Within r2SCAN meta-GGA, Si2Ge3C [Imm2] (at 20 GPa) is found to have an average volume per atom of 15.5 Å³/atom.
Mn3InC [#221] was studied in DFT-LDA, where its net magnetization equals 1.26 μ_B/atom.
MnB [Cmcm] was studied in HSE06 hybrid DFT (remark: doubtful), where its average volume per atom equals 9.0 Å³/atom. In the lab, MnB (Pnma) shows a volume of 8.59 Å³/atom (300 K, diffraction).
Within GGA-PBEsol, YInGaAlAs4 [Pm] is found to have a ΔE_f of -0.40 eV per atom.
NiVF6 [#148] (on the lattice of NiWF6) was studied in GGA-PBEsol, where its lowest zone-center optical phonon frequency (negative if imaginary) equals 88.18 cm⁻¹.
Within PET-OMat-S (machine-learned potential), Y2AlSi3 [#44] is found to have a lowest zone-center optical phonon frequency (negative if imaginary) of 88.31 cm⁻¹.
CuGaSeS [Cc] was studied in r2SCAN meta-GGA, where its average volume per atom equals 20.1 Å³/atom.
Bi3O4I [P4/mmm] was studied in r2SCAN+D4, where its average volume per atom equals 19.1 Å³/atom.
trifluorophosphine (PF3) [#40] was studied in r2SCAN+D3(BJ)-ATM, where its average volume per atom equals 17.4 Å³/atom.
Within GGA-PBEsol, LaScCu2O2Te2 [#99] is found to have a hole effective mass (harmonic mean over directions) of 0.363 m₀.
NbPdGe [#107] was studied in r2SCAN meta-GGA, where its density of states within about 0.2 eV of the Fermi energy equals 0.654 states/eV per atom, its average Fermi velocity equals 3.548 10⁵ m/s, its direction-averaged Drude plasma frequency equals 4.312 eV, its in-plane Drude plasma frequency equals 4.824 eV, its ω_p ∥ c equals 3.040 eV and its product of resistivity and electron mean free path, averaged over directions equals 12.22 10⁻¹⁶ Ω m².
Within r2SCAN meta-GGA, MnIr3 [#123] (+0.75% biaxial strain in the (110) plane) (remark: not the ground state) is found to have a density of states within about 0.4 eV of the Fermi energy of 0.942 states/eV per atom, a maximum zone-centre vibrational frequency of the computational cell of 238.2 cm⁻¹, a max. atomic spin moment m_s of 3.510 μ_B, an elastic strain energy of 2.907 meV per atom and an avg. in-plane stress (+ = tension) of 4.409 GPa.
EuPd2Pt2Ag [#44] was studied in GGA-PBEsol, where its polycrystalline longitudinal elastic wave velocity v_l equals 4.187 km s⁻¹, its transverse wave speed c_T in a polycrystalline solid equals 2.163 km s⁻¹ and its Debye temperature from elastic wave velocities equals 277.4 K.
Sr2Pt3Ge [#166] was studied in MACE-MPA-0 (machine-learned potential), where its ΔE_f equals -0.81 eV per atom.
CaMg2P2 [#164] was studied in r2SCAN meta-GGA, where its Debye temperature from elastic wave velocities equals 527.3 K.
Within r2SCAN meta-GGA, Ca2Cu2AsSb [#187] (+1.2% biaxial strain in the (10-10) plane) is found to have an average volume per atom of 22.0 Å³/atom.
IrRh5Ni3 [#157] was studied in GGA-PBEsol, where its lowest zone-center optical phonon frequency (negative if imaginary) equals 112.0 cm⁻¹.
Within r2SCAN meta-GGA, MgMn2O3 [#12] is found to have a net magnetization of 0.00 μ_B/atom.
Within HSE06 hybrid DFT, Ga2STe2 [I41md] (on the lattice of In2STe2) is found to have a calculated energy gap of 1.21 eV.
Within DFT-LDA, Ag2TlBiCl6 [R3] (+2% biaxial strain in the (0001) plane) is found to have a calculated direct band gap of 2.449 eV.
Within HSE06 hybrid DFT, ZrMoC2 [R3m] is found to have a calculated energy gap of 0.00 eV.
Mg3Zn2O5 [R-3m] (-0.8% biaxial strain in the (0001) plane) was studied in GAM, where its elastic strain energy equals 1.674 meV per atom and its avg. in-plane stress (+ = tension) equals -2.813 GPa.
HfZrSnS6 [#8] was studied in vdW-DF3-opt1, where its average volume per atom equals 22.4 Å³/atom.
Na2CaHfTe4 [#10] (at 8 GPa) was studied in DFT-LDA (remark: without LO-TO splitting), where its maximum zone-center phonon frequency (no LO-TO splitting) equals 264 cm⁻¹.
cubic barium disilicide (-2.4% biaxial strain in the (001) plane) was studied in r2SCAN meta-GGA (remark: without LO-TO splitting), where its maximum zone-center phonon frequency (no LO-TO splitting) equals 374 cm⁻¹. In the lab, BaSi2 (orthorhombic, Pnma) shows a highest zone-centre phonon of 486 cm⁻¹ (film, Raman microscopy).
Within r2SCAN meta-GGA, Zr4Ga3Si5 [#8] is found to have a lowest zone-center optical phonon frequency (negative if imaginary) of 112.4 cm⁻¹.
La2Ir2Ni [#71] (+3% biaxial strain in the (001) plane) was studied in r2SCAN+rVV10, where its density of states within about 0.2 eV of the Fermi energy equals 0.470 states/eV per atom, its elastic strain energy equals 24.87 meV per atom and its avg. in-plane stress (+ = tension) equals 6.143 GPa.
YMnSi [#129] was studied in r2SCAN+D3(BJ), where its density of states within about 0.2 eV of the Fermi energy equals 0.462 states/eV per atom, its DOS spin polarization near E_F equals -69.16 % and its max. atomic spin moment m_s equals 2.579 μ_B.
Ni5CuAl4 [P4/mmm] was studied in PET-OMat-S (machine-learned potential), where its average volume per atom equals 11.8 Å³/atom.
Within HSE06 hybrid DFT, AgZnGaSe3 [Cm] is found to have an average volume per atom of 24.5 Å³/atom.
Within GGA-PBEsol, Pb6S5Se [P-3m1] is found to have an elastic stiffness constant C33 of 84.28 GPa, an elastic stiffness constant C44 of 50.13 GPa, a Poisson's ratio (Hill) of 0.266, a polycrystalline longitudinal elastic wave velocity v_l of 3.596 km s⁻¹, a transverse wave speed c_T in a polycrystalline solid of 2.030 km s⁻¹ and a Debye temperature from elastic wave velocities of 226.6 K.
Sc4Au3In [#166] (+2% biaxial strain in the (10-10) plane) was studied in PET-OMat-S (machine-learned potential) (remark: without LO-TO splitting), where its maximum zone-center phonon frequency (no LO-TO splitting) equals 208 cm⁻¹.